DFT results

compound	symmetry	case	theory	remark	result	measured
Hf₂Ir₂Co₂InSn	P4̄m2, No. 115	-	r2SCAN meta-GGA	-	D(E) averaged from about 0.2 eV below to about 0.2 eV above EF 0.242 states/eV per atom; spin polarisation near the Fermi level 65.96 %; largest local spin magnetic moment μ_spin 1.621 μB	-
GaAlB₂As₄	Imm2, No. 44	-	HSE06 hybrid DFT	-	E_f -0.09 eV atom⁻¹	-
LaAlTeSe	Pm, No. 6	-	DFT (PBEsol)	-	atomic volume 26.2 A^3/atom	-
HfZrTiTe6	Cm	+2% uniaxial strain along [010]	rev-vdW-DF2	-	calculated electronic band gap 0.00 eV	-
Cu₂HgSnTe₄	I4̄2m, No. 121	uniaxial [001] strain of +2.4%	PET-OMat-S (machine-learned potential)	-	E_strained − E_unstrained 1.548 meV atom⁻¹; tension-positive uniaxial stress 0.711 GPa	-
Co6In2SnSb	P-6m2	-	PET-OMat-S (machine-learned potential)	-	E_f 0.15 eV atom⁻¹	-
TiCo	Pm-3m	+1% biaxial strain in the (110) plane	PBEsol+DMFT	-	largest long-lived d-shell local moment in the paramagnetic state 0.432 μB; largest instantaneous d-electron local moment 1.625 μB; quasiparticle mass enhancement 1/Z 1.610	-
tetra-auricupride (AuCu)	-	uniaxial [110] strain of -0.8%	EAM (force field)	doubtful: it relaxed to a cell whose proportions differ from the given one's by over 8%	atomic volume 14.1 A^3/atom	unstrained AuCu (P4/mmm): volume 14.39 Å³/atom (diffraction)
Nb₆WPd	I4/mmm, No. 139	-	r2SCAN meta-GGA	-	elastic stiffness c33 290.2 GPa; elastic stiffness c44 66.04 GPa; polycrystalline Poisson's ratio ν (Hill average) 0.350; vL (polycrystal) 5.324 km/s; shear sound speed (polycrystalline) 2.556 km/s; elastic Debye temperature θD 330.5 K	-
Ti₇Ru	I4/mmm, No. 139	-	PET-OMat-S (machine-learned potential)	-	lowest zone-center optical phonon frequency (negative if imaginary) 43.47 cm^-1	-
CdSnBi₂	Fm3̄m, No. 225	-	MS-PBEl	-	D(E) averaged from about 0.2 eV below to about 0.2 eV above EF 0.561 states/eV per atom; average Fermi velocity 8.914 10⁵ m/s	-
KTlAu₂I₄	I222, No. 23	-2.4% (010) biaxial strain	DFT (PBEsol)	-	harmonic average of the effective mass of holes over crystal directions 3.818 m0; E_strained − E_unstrained 2.747 meV atom⁻¹; mean biaxial stress (tension positive) -0.488 GPa	-